DFT results

Q: What does DFT-r2SCAN give for intermetallic GdCo2Cu3 [P6/mmm, hexagonal]?
A: The formation enthalpy is 0.02 eV atom⁻¹.

Q: What does r2SCANh give for Li2PtH4 (lithium platinum hydride) [I4/mmm, tetragonal]?
A: The formation enthalpy is -0.51 eV atom⁻¹.

Task: estimate the r2SCAN+rVV10 result for intermetallic GdMgAu2 [Fm-3m, cubic].
Answer: formation enthalpy -0.74 eV atom⁻¹

Q: What does DFT-r2SCAN give for Na3Co2S4 [Cm]?
A: The formation enthalpy is -0.84 eV atom⁻¹.

Task: estimate the DFT-r2SCAN result for NaRh2OsO6 (sodium rhodium osmium oxide) [C2/m, monoclinic].
Answer: formation enthalpy -1.10 eV atom⁻¹

Task: estimate the r2SCAN+U result for TiK3Cl3F3 [Cmm2, orthorhombic].
Answer: formation enthalpy -2.75 eV atom⁻¹

Q: What does DFT-r2SCAN give for TiW2O6 [P42/mnm]?
A: The formation enthalpy is -2.45 eV atom⁻¹.

Task: estimate the DFT-r2SCAN result for Tm2AuSi3 [Imm2].
Answer: formation enthalpy -0.77 eV atom⁻¹

Task: estimate the DFT-HSE06 result for LiAlC2O6 [R-3, rhombohedral].
Answer: formation enthalpy -2.01 eV atom⁻¹

Task: estimate the DFT-r2SCAN result for Ca6PbSn2 [P-3m1].
Answer: formation enthalpy -0.74 eV atom⁻¹

Task: estimate the r2SCAN+rVV10 result for intermetallic RuBe [Pm-3m, cubic].
Answer: formation enthalpy -0.14 eV atom⁻¹

Task: estimate the DFT-r2SCAN result for KN2H2 [C2/m, monoclinic].
Answer: formation enthalpy -0.33 eV atom⁻¹

Q: What does DFT-r2SCAN give for intermetallic Ti3Ta5V16 [P-43m, cubic]?
A: The formation enthalpy is -0.03 eV atom⁻¹.

Q: What does DFT-r2SCAN give for AgMo2O6 [P4/mmm]?
A: The formation enthalpy is -1.76 eV atom⁻¹.

Q: What does DFT-r2SCAN give for PuNi3-type Fe3Gd?
A: The formation enthalpy is -0.01 eV atom⁻¹.
In the lab, it shows a formation enthalpy of -37.2 kJ/mol (at 298 K, by solution calorimetry).

Task: estimate the DFT-PBE result for Ba2SrV2O8 (barium strontium vanadium oxide) [R-3m, rhombohedral].
Answer: formation enthalpy -2.88 eV atom⁻¹

Q: What does r2SCAN+rVV10 give for Bi2CsBS5 [C2/m, monoclinic] (NM calculation)?
A: The formation enthalpy is -0.65 eV atom⁻¹.

Q: What does DFT-r2SCAN give for Li5ReO6 (lithium rhenium oxide) [C2/m, monoclinic]?
A: The formation enthalpy is -2.15 eV atom⁻¹.

Q: What does r2SCAN+rVV10 give for Sn2SiS4 [P21/c]?
A: The formation enthalpy is -0.62 eV atom⁻¹.

Task: estimate the r2SCAN+rVV10 result for K2NiVCl6 (potassium nickel vanadium chloride) [I4/m, tetragonal].
Answer: formation enthalpy -1.77 eV atom⁻¹

Q: What does DFT-HSE06 give for RbCoO2 (rubidium cobalt oxide) [Pna2_1, orthorhombic]?
A: The formation enthalpy is -1.40 eV atom⁻¹.

Q: What does DFT-PBE give for CsK2Cu3As2 [R-3m]?
A: The formation enthalpy is -0.32 eV atom⁻¹.

Task: estimate the DFT-PBE result for HfVMo [Imma].
Answer: formation enthalpy -0.14 eV atom⁻¹

Task: estimate the HSEsol result for KAuS2 (potassium gold sulfide) [P4/mbm, tetragonal].
Answer: formation enthalpy -0.62 eV atom⁻¹